| Compound | Symmetry | Case | Theory | Remark | Result | experimental value |
|---|---|---|---|---|---|---|
| HfTi2Cr2N5 | R3m | -1.2% biaxial strain in the (10-10) plane | GGA-PBEsol | - | net magnetic moment μ 0.39 Bohr magnetons per atom | - |
| Fe₂CoAlC | P4/mmm, #123 | - | r²SCAN | doubtful | c44 48.61 GPa; atomic orbital magnetic moment (most magnetic element) 0.036 μ_B; isotropic Poisson ratio (VRH) 0.315; speed of sound (longitudinal, polycrystalline) 6.761 km/s; polycrystalline shear wave velocity 3.513 km/s; Debye temperature ΘD from the average sound velocity 529.8 K | - |
| FePd₂Ni | I4/mmm, #139 | - | r²SCAN | - | V/N 13.3 Å³ per atom | - |
| Cu₂CdGeTe₄ | Ama2, #40 | - | MACE-MPA-0 (machine-learned potential) | - | formation enthalpy -0.16 eV atom⁻¹ | - |
| ZnTaNi₂ | P4/mmm, #123 | - | r²SCAN | - | crystal density 11.78 g/cc; ⟨dNN⟩ 2.533 Å; cell parameter a 2.764 Å; length of lattice vector c 6.708 Å; mean bond length between the Zn site and its 14 nearest neighbours 2.691 Å | - |
| zinc-blende manganese mononitride | - | - | HSE06 | doubtful | calculated minimum direct energy gap 0.492 eV | - |
| IrRu6 | R-3m | - | SG4 | - | electronic DOS in a window of about ±0.2 eV centered on the Fermi energy 1.003 states/eV per atom | - |
| CuMoSe₄ | P1, #1 | P1 order with 67% unlike pairs | LDA | doubtful: it includes the strain energy of another functional's geometry | energy per atom referenced to the P-1-ordered phase with 0% unlike pairs 30.04 meV/atom | - |
| chromium disulfide (CrS₂) | R3m, #160 | - | HSE06 | - | calculated Eg 1.03 eV | - |
| MnAg6Pt2 | Immm | no spin | r²SCAN | doubtful: it includes the strain energy of another functional's geometry | energy relative to the FM-initialized state 3534 meV per Mn atom | - |
| Cd₄Mg₄Se₇Te | Pmm2, #25 | - | PET-OMat-S (machine-learned potential) | - | compression modulus 43 GPa | - |
| quaternary Heusler MnRhCoSn | - | - | r²SCAN | - | electronic DOS in a window of about ±0.2 eV centered on the Fermi energy 0.316 states/eV per atom; Fermi-surface average of vF 6.462 10⁵ m/s; electron spin polarization in an energy window around EF 40.47 %; modulus of rigidity (Hill average) 74.75 GPa; Young's modulus (Voigt–Reuss–Hill average) 194.8 GPa; c11 224.1 GPa | - |
| calcium hydride fluoride (CaHF) | P4₂22, #93 | - | DSH | - | calculated Eg 6.23 eV | - |
| TaW2Ru | Fm-3m | on the lattice of TaW2Ag | OFR2 | doubtful | Fermi-surface average of vF 3.480 10⁵ m/s | - |
| Al₂SbP | I-42d, #122 | at 2 GPa | r²SCAN | - | 50th-percentile optical transition energy 4.564 eV | - |
| Sr₂MgCl₆ | C2/m, #12 | - | LDA | doubtful: it includes the strain energy of another functional's geometry | formation enthalpy -2.45 eV atom⁻¹ | - |
| Li6AsSb | P-6m2 | - | HSE06 | - | V/N 17.7 Å³ per atom | - |
| K₂Pd₂CoS₄ | Fmmm, #69 | spins alternating (001) planes | r²SCAN | doubtful: it includes the strain energy of another functional's geometry | energy difference ΔE relative to the calculation started from ferromagnetic (FM) order -0.56 meV per Co atom | - |
| In₅Ga₂SbN₈ | P3m1, #156 | on the lattice of In5Ga2AlN8 | LDA | - | electronic DOS in a window of about ±0.4 eV centered on the Fermi energy 0.133 states/eV per atom | - |
| GeSn₁₁ | P31m, #157 | - | GFN1-xTB (tight binding) | - | V/N 33.2 Å³ per atom | - |
| Cu₂BrI | - | two-dimensional (2D) nanosheet | PBEsol+D3(BJ)+U | doubtful | electron affinity 3.10 eV | - |
| MnWO4 | P2/c | - | r²SCAN | - | net magnetic moment μ 0.83 Bohr magnetons per atom | - |
| RhGa2 | P4/mmm | - | r²SCAN | - | formation enthalpy -0.49 eV atom⁻¹ | - |
| rhombohedral arsenic telluride | - | - | HSE06+D3 | - | cell parameter a 4.023 Å; length of lattice vector c 29.33 Å; crystal density 6.453 g/cc; ⟨dNN⟩ 2.834 Å; minimum first-shell distance around Te 2.804 Å; maximum first-shell Te–neighbour separation r_max 2.956 Å | a = 4.047, c = 29.492 Å (300 K, powder diffraction); As2Te3 (monoclinic, C2/m): density = 6 g/cm³ (single crystal, 293 K) |
| Cd₂LuSbO₆ | C2/m, #12 | on the lattice of Ca2LuSbO6 | PBE0 | - | photon energy at which the absorption coefficient reaches 10 μm⁻¹ 4.734 eV; reflectance at 589 nm 10.58 %; index of refraction at 589 nm 1.964; extinction coefficient κ (λ = 589 nm) 0.000; index of refraction at 193 nm 2.237; extinction coefficient κ (λ = 193 nm) 0.377 | - |
| CsCl-type ThBi | - | - | optB86b-vdW | - | formation enthalpy -0.60 eV atom⁻¹ | - |
| beta-cristobalite silica | I-42d, #122 | +2.4% biaxial strain in the (100) plane, other dimensions held | GLLB-SC | - | average electron effective mass 0.61 m_e | SiO2 (amorphous): electron mass = 0.5 m_e (film, tunnelling effective mass, thermally grown thin oxide, Fowler-Nordheim tunnelling) |
| C₅H₃BrN₂O₂ | P1, #1 | at 4 GPa | rVV10 | doubtful | average electron effective mass 1.80 m_e | - |
| LaCuSbS | R-3m | - | GGA-PBEsol | - | calculated Eg 0.00 eV | - |
| RuAg₂O₂F₄ | C2/m, #12 | - | HSE06+BSE | - | 50th-percentile optical transition energy 4.002 eV | - |
| BiSb₃Te₆ | C2/c, #15 | - | GGA-PBEsol | - | crystal density 7.180 g/cc; ⟨dNN⟩ 3.086 Å | - |
| Fe₂NiZnP | P4/mmm, #123 | - | GGA-PBEsol | not the ground state | compression modulus 122 GPa | - |